Simulation summary

[r2SCAN+rVV10] Cu2SiTe3 in Cmc21: V/N = 25.6 A^3/atom
[r²SCAN] Sc3AgN in Pm-3m, no. 221: V/N = 17.3 A^3/atom
[r²SCAN] BaThIr2Si6 in P4mm, no. 99: V/N = 18.5 A^3/atom
[HSE] BeAlPTe in R3m, no. 160: V/N = 21.4 A^3/atom
[r2SCANh] CuBO2 in R-3m, no. 166: V/N = 7.5 A^3/atom
[r²SCAN] Sr2Pb in Cmce: V/N = 38.4 A^3/atom; vs lab value: Sr2Pb (Pnma): volume = 38.47 Å³/atom (diffraction)
[r²SCAN] MgZn2O3 in P63mc, no. 186: V/N = 11.8 A^3/atom
[r2SCAN+U] TlFeO3 in Pnma, no. 62: V/N = 11.4 A^3/atom; vs lab value: volume = 11.28 Å³/atom (diffraction)
[r2SCAN+U] CuBe4O4F in P3m1: V/N = 7.8 A^3/atom
[r²SCAN] SrAlSi5 in Pnma, no. 62: V/N = 20.4 A^3/atom
[HSE06+D3] ZrF2 (zirconium difluoride) in P63/mmc, no. 194: V/N = 13.3 A^3/atom
[r²SCAN] CaSc2Hf3Pt4Sn3Bi2Te in P-4m2, no. 115: V/N = 23.9 A^3/atom
[r²SCAN] Cu2ZnMn5Te8 in P-4m2, no. 115: V/N = 29.3 A^3/atom
[r²SCAN] Cu2HgGeTeS3 in Cm, no. 8: V/N = 21.9 A^3/atom
[r²SCAN] Hf3Si in P42/n, no. 86: V/N = 19.8 A^3/atom
[r²SCAN] NiRu2Te6 in P-3, no. 147: V/N = 22.5 A^3/atom
[r²SCAN] YCrWO6 in P312, no. 149: V/N = 12.1 A^3/atom
[r²SCAN] Ca2Al2O5 in Ima2: V/N = 11.3 A^3/atom
[r²SCAN] LiTiO2 in Pmc21, no. 26: V/N = 9.1 A^3/atom
[r2SCAN+D4] NbGaSi in I41/amd: V/N = 15.3 A^3/atom
[r2SCAN+rVV10] Bi2Sn2Te3 in R-3m, no. 166: V/N = 32.5 A^3/atom
[r2SCAN+rVV10] Cs2CdGeSe4 in C2/c, no. 15: V/N = 33.7 A^3/atom
[HSE] CsMg3GeBi in P4/nmm, no. 129: V/N = 29.8 A^3/atom
[r2SCAN+rVV10] ordered Hf0.5Zr0.5S3 in Pm, no. 6: V/N = 20.7 A^3/atom
[HSE06+D3] ordered W0.25Mo0.75S2 in P63/mmc, no. 194: V/N = 16.8 A^3/atom
[r2SCAN+U] LiCuO in I4/mmm, no. 139: V/N = 11.3 A^3/atom; vs lab value: volume = 11.50 Å³/atom (diffraction)
[r²SCAN] Sn5O9 in P2/m, no. 10: V/N = 13.2 A^3/atom
[r2SCAN+rVV10] NaMo3Tc3Te3Se5 in P1: V/N = 22.2 A^3/atom
[r²SCAN] Pb4Sn2Ta2O13 in Imm2, no. 44: V/N = 14.3 A^3/atom
[HSE] Mg2ZnV2O8 in P21: V/N = 13.5 A^3/atom
[r²SCAN] Tb4CuAl12 in Im-3m, no. 229: V/N = 18.7 A^3/atom
[r²SCAN] TlAlO3 in Pnma, no. 62: V/N = 10.3 A^3/atom